- hexagonal WSe<sub>2</sub> (tungsten diselenide) (P6<sub>3</sub>/mmc, #194): HSE06+D3 calculated smallest valence-to-conduction band separation at the same k-point 2.12 eV, calculated band gap with SOC 1.13 eV, calculated density 10.00 g/cm3, formation energy with respect to competing phases -637 meV/atom; vs lab value: smallest direct gap 1.62 eV (300 K, piezoreflectance), band gap 1.2 eV (layer-type), density 9 g/cm³ (hexagonal)
- orthorhombic LaPtGa<sub>2</sub> (Cmcm, #63), hydrogen interstitial: r2SCAN binding energy of a single interstitial H atom 0.50 eV, relaxation volume Ω<sub>rel</sub> of an interstitial hydrogen atom 0.4 Å³, change in total magnetic moment of the cell on adding one H atom 0.00 Bohr magnetons
- orthorhombic ScNiB<sub>2</sub> (Pnma, #62): r2SCAN net magnetic moment μ 0.00 μB per atom
- YMgGe (P-62m): LDA calculated density 4.95 g/cm3, formation energy with respect to competing phases 74 meV/atom, density of states at the Fermi level 1.00 per eV per atom
- Y8ZnSc18N27 (P3m1): r2SCANh calculated density 4.92 g/cm3, formation energy with respect to competing phases 84 meV/atom
- hcp Y (P63/mmc), (0001) surface: r2SCAN+rVV10 surface formation energy 1.22 J/m²
- monoclinic Sr<sub>2</sub>V<sub>3</sub>O<sub>9</sub> (Cc, #9): r2SCAN+U ΔG_OH* 0.07 eV, overpotential for the oxygen evolution reaction (OER) 1.60 V, Gibbs free energy change for converting adsorbed OH to adsorbed O 0.76 eV
- monoclinic Zr<sub>5</sub>N<sub>2</sub> (C2/c, #15), (112) surface plane: r2SCAN (remark: on (112), next to Zr) final-state energy for H<sub>2</sub> dissociation onto adjacent sites (r2SCAN) -2.04 eV